DFT results

BaSr2ZnSb2O [I4mm]
functional: MACE-MPA-0 (machine-learned potential)
remark: without LO-TO splitting
highest zone-center phonon frequency: 318 cm-1

Ti8MoWIr6 [I4/mmm]
functional: MACE-MPA-0 (machine-learned potential)
bulk modulus: 198 GPa

VSn₃SSe₇ [P3m1]
functional: r²SCAN+D3(BJ)
volume: 24.4 Å³/atom

Magnéli phase Ti₉O₁₇, (010) in-plane biaxial strain of -1%
functional: r2SCAN
lattice constant a: 5.461 Å
lattice constant b: 7.157 Å
lattice constant c: 14.59 Å
density: 4.337 g/cm³
mean distance to the nearest neighbour: 1.902 Å
shortest distance from O to its first shell of neighbours: 1.825 Å
lab value: Ti9O17 (P-1): a = 5.524 Å (X-ray diffraction, on the paper's own axes)

Cr₂C [I4/mcm]
functional: r2SCAN
reflectance at 589 nm: 64.57 %
refractive index at 589 nm: 3.698
extinction coefficient at 589 nm: 4.436
refractive index at 193 nm: 1.989
extinction coefficient at 193 nm: 2.582

Cu2CdSnSeTe3 [Cm]
functional: HSE12s
computed band gap: 0.71 eV

ordered Mg₀.₅Hg₀.₅S [Cm], (001) in-plane biaxial strain of -2%
functional: HSE06
computed band gap: 2.08 eV

ordered Mg₀.₅Cd₀.₂₅Zn₀.₂₅Te [Cm]
functional: BLYP
computed band gap: 1.37 eV

Li₃AgI₄ [Amm2]
functional: HSE06
energy relative to the I-42m order: 0.618 meV/atom

Rb₂LiInH₆ [Fm3̄m]
functional: MACE-MPA-0 (machine-learned potential)
formation energy: -0.17 eV/atom

Ni₅O₈ [F4̄3m]
functional: r2SCAN
remark: doubtful
net magnetic moment: 0.00 μB/atom

Ru₃Pt [I4/mmm]
functional: PBEsol
density of states within about 0.2 eV of the Fermi level: 0.995 states/eV per atom